Q: What does HSE06 give for α-AgGaO2 (R-3m) (-0.8% uniaxial strain along [0001])?
A: The calculated band gap is 2.10 eV.
In experiments on unstrained AgGaO2 (3-layer polytype, R-3m), the band gap is 2.5 eV (powder, diffuse reflectance).

Q: What does r2SCAN give for Al2FeLa3O9 (Cmmm) (uniaxial strain ε = -1.6% along [010])?
A: The cell parameter a is 5.424 Å, the b-axis lattice constant is 15.98 Å, the lattice constant c is 3.856 Å, the theoretical density is 6.661 g/cm³, the mean distance to the closest neighbouring atom is 2.034 Å and the shortest La–neighbor distance in the first coordination shell is 2.602 Å.

Q: What does LDA give for PdPtSi4 (R-3m)?
A: The mean atomic volume is 15.8 Å^3/atom.

Q: What does optPBE-vdW give for CaMg (Pnma)?
A: The formation energy per atom is -0.05 eV atom⁻¹.

Task: estimate the mBEEF result for ordered KTa0.5Nb0.5O3 (Imm2).
Answer: me* 0.50 mₑ

Q: What does PBEsol give for Cr3Mg4Mn4Mo4W (P-43m) (remark: doubtful)?
A: The net magnetic moment μ is 0.73 μ_B/atom.

Task: estimate the r2SCAN result for Nb2TaVSi4Sb4 (I4mm).
Answer: theoretical density 7.894 g/cm³, mean distance to the closest neighbouring atom 2.669 Å, cell parameter a 5.136 Å, lattice constant c 16.22 Å and Si-site bond length averaged over the 8 nearest neighbours 2.609 Å

Task: estimate the PBEsol result for Hg3Te7Zn4 (R3m) (R3m atomic arrangement with 14% mixed pairs).
Answer: energy per atom referenced to the R3m-ordered phase with 43% unlike pairs 0.203 meV atom⁻¹

Task: estimate the EAM (force field) result for Al2CoFe4 (R-3m) (remark: without LO-TO splitting).
Answer: top zone-centre optical mode 317 cm-1

Q: What does rVV10 give for C5H4N2O3Se2 (P-1)?
A: The mean atomic volume is 11.7 Å^3/atom.

Q: What does optB88-vdW give for C8H8O2Te2 (P-1)?
A: The calculated band gap is 0.20 eV.

Task: estimate the r2SCAN result for As6LaY5 (C2/m) ((010) in-plane biaxial strain of -2%).
Answer: maximum first-shell As–neighbour separation r_max 2.995 Å and lattice strain perpendicular to the (010) planes 1.247 %